Q: What does r2SCAN meta-GGA give for Zr₆FeSb (space group P4₂/mnm, no. 136)?
A: The heat of formation is -0.19 eV/atom.

Q: What does GGA-PBE give for Rb₂MgZnP₂ (space group Pmmn, no. 59)?
A: The heat of formation is -0.46 eV/atom.

Q: What does r2SCAN meta-GGA give for BaMgZn4P4 (space group P-3m1)?
A: The bulk modulus K is 72 GPa.

Q: What does r2SCAN meta-GGA give for KAu2Bi (space group Pmmn)?
A: The heat of formation is -0.26 eV/atom.

Q: What does GGA-PBE give for RbGd2F7 (space group Fd-3m)?
A: The heat of formation is -3.79 eV/atom.

As measured, RbMnF4 (P21/c) has an ordered moment of 2.47 μB (for Mn, low temperature, neutron diffraction).
Task: estimate the GGA-PBE result for RbMnF₄ (space group C2/m, no. 12).
Answer: max. atomic moment 3.10 μB, saturation magnetization 0.39 T and energy advantage of parallel spin alignment over the best alternative arrangement 5 meV per magnetic atom

Q: What does PBEsol+DMFT at 600 K with a fixed double counting give for Mn₂CoGe₂ (space group Pmma, no. 51) (double counting: fixed, kelvin: 600)?
A: The minimum of the magnetic-ion character at the VBM and at the CBM (DMFT, 0 if gapless or if the gap is set by a wide band) is 0.0 %.

Q: What does r2SCAN+rVV10 give for NaSc₂InS₄ (space group R3̄m, no. 166)?
A: The net magnetization is 0.00 μB/atom.

Task: estimate the HSE06 hybrid DFT result for CaCu₂S₂ (space group P3̄m1, no. 164).
Answer: calculated smallest direct gap 2.42 eV

Q: What does r2SCAN+U give for Sr₃MnAsF₅ (space group R3m, no. 160)?
A: The calculated bandgap is 1.77 eV.

Q: What does r2SCAN meta-GGA give for LiSrAs (space group P6̄m2, no. 187)?
A: The ρ_calc is 3.89 g/cm^3 and the cohesive energy is 3.20 eV/atom.

Q: What does the learned potential PET-OMATPES, at its own relaxed structure and not DFT's give for Mn₃Ni₂Be₄Tl (space group I4/mmm, no. 139)?
A: The volume V after geometry optimisation with a machine-learned force field is 12.36 A^3/atom, the MLIP formation energy (MLIP-relaxed structures) is -0.163 eV/atom and the MLIP energy above competing phases (MLIP-relaxed structures) is 116 meV/atom.

Q: What does r2SCAN+U give for FeTiNbO₆ (space group P4₂nm, no. 102)?
A: The V/N is 10.9 A^3/atom.

Q: What does r2SCAN+rVV10 give for MnNi₂P₂ (space group P2₁/m, no. 11)?
A: The ρ_calc is 5.68 g/cm^3, the cohesive energy is 4.54 eV/atom and the D(EF) is 0.518 per eV per atom.

Task: estimate the HSE06 hybrid DFT result for Ga₂HfTe₄ (space group P3̄m1, no. 164).
Answer: calculated smallest direct gap 1.30 eV

Task: estimate the r2SCAN+D4 result for HfGeTe4 (space group Cmc21).
Answer: energy cost of exfoliation per unit area (ΔE_exf) 18.1 meV Å⁻², depth of the highest occupied state below the vacuum level in an isolated layer 4.94 eV, isolated-layer net areal moment density m/A 0 μB per nm², calculated difference between the minimum direct gap and the fundamental band gap of the freestanding monolayer 0.00 eV and calculated bulk-to-monolayer band-gap widening 0.49 eV

Task: estimate the r2SCAN meta-GGA result for Ta4NiP (space group I422).
Answer: ρ_calc 14.62 g/cm^3, cohesive energy 7.27 eV/atom and D(EF) 0.503 per eV per atom

Experiment gives Pb4SiO4Br4 (P21/c) a volume of 23.57 Å³/atom (diffraction).
Task: estimate the r2SCAN+rVV10 result for Pb4SiO4Br4 (space group P21/c).
Answer: V/N 23.3 A^3/atom

Task: estimate the r2SCAN meta-GGA result for NaSbO3 (space group Im-3).
Answer: net magnetization 0.00 μB/atom

Q: What does r2SCAN meta-GGA give for MnCo2 (space group I4/mmm)?
A: The net magnetization is 2.32 μB/atom.

Q: What does HSE06 hybrid DFT give for LaPdSb (space group P6₃/mmc, no. 194)?
A: The calculated bandgap is 0.00 eV.

Q: What does r2SCAN meta-GGA give for ZrTiRh₄Sn₂ (space group P4/mmm, no. 123)?
A: The V/N is 16.2 A^3/atom.

Task: estimate the PBE0 result for KSc(SO₄)₂ (space group Cm, no. 8).
Answer: heat of formation -1.98 eV/atom

Q: What does r2SCAN+rVV10 give for BaMg₅P₄ (space group P2/c, no. 13)?
A: The ρ_calc is 2.82 g/cm^3, the energy relative to competing phases is 77 meV/atom and the cohesive energy is 3.44 eV/atom.